First-principles data

1. Au<sub>3</sub>Zn<sub>2</sub>Al (#65): PBEsol+D3(BJ) electronic DOS in a window of about ±0.2 eV centered on the Fermi energy 0.221 states/eV per atom
2. ZrSn2S3Se3 (P3m1): HSE06+D3(BJ) calculated band gap E<sub>g</sub> 0.71 eV
3. AuAs (P4/nmm): r²SCAN+rVV10 (remark: doubtful) electronic DOS in a window of about ±0.2 eV centered on the Fermi energy 0.261 states/eV per atom, mean magnitude of the group velocity on the Fermi surface 7.524 10⁵ m/s
4. chalcopyrite BeSiP<sub>2</sub>: MS1 V/N 16.7 A^3/atom
5. Cs2KLuCl6 (Fm-3m): hybrid DFT (HSE06) (remark: doubtful: it includes the strain energy of another functional's geometry) E<sub>form</sub> -2.29 eV atom⁻¹
6. CsKPdSi<sub>2</sub> (#187): rev-vdW-DF2 lowest optical phonon frequency at Γ (imaginary shown as negative) 16.44 1/cm
7. ScZrZn<sub>2</sub> (#123): DFT (PBEsol) bulk modulus B 99 GPa
8. TiWN<sub>2</sub> (#25): DFT (r2SCAN) V/N 9.9 A^3/atom
9. ScCuSe<sub>2</sub> (#166): DFT (LDA) lowest optical phonon frequency at Γ (imaginary shown as negative) 59.22 1/cm
10. CaScNi<sub>2</sub>Ga<sub>2</sub> (#164): MACE-MPA-0 (machine-learned potential) E<sub>form</sub> -0.55 eV atom⁻¹
11. EuGe2-type BaSi<sub>2</sub>, -0.75% biaxial strain in the (0001) plane: DFT (r2SCAN) unit-cell parameter a 4.026 Å, cell length c 5.404 Å, mass per unit volume 4.236 g cm⁻³, nearest-neighbor distance averaged over all atoms 2.720 Å, d<sub>min</sub>(Ba–first shell) 3.309 Å, d<sub>max</sub> from Ba to its first coordination shell 3.309 Å; vs measured: BaSi2 (high-pressure form, EuGe2 type, P-3m1): density 4.26 g/cm³; unstrained BaSi2 (P-3m1): a = 4.061, c = 5.293 Å (polycrystal, powder XRD)
12. HgIn<sub>4</sub>As<sub>4</sub>Se (#160): HISS V/N 28.1 A^3/atom
13. Zn<sub>2</sub>Sn<sub>2</sub>Bi<sub>3</sub>As (#5): SG4 E<sub>form</sub> 0.09 eV atom⁻¹
14. LiPr<sub>2</sub>S<sub>3</sub>H (#71): DFT (r2SCAN) total magnetic moment per atom 0.57 μB per atom
15. Rb<sub>2</sub>NaAuO (#123): DFT (PBEsol) V/N 27.9 A^3/atom
16. SnZrSe4 (I-4), on the lattice of SnGeSe4: DFT (r2SCAN) calculated direct band gap 1.701 eV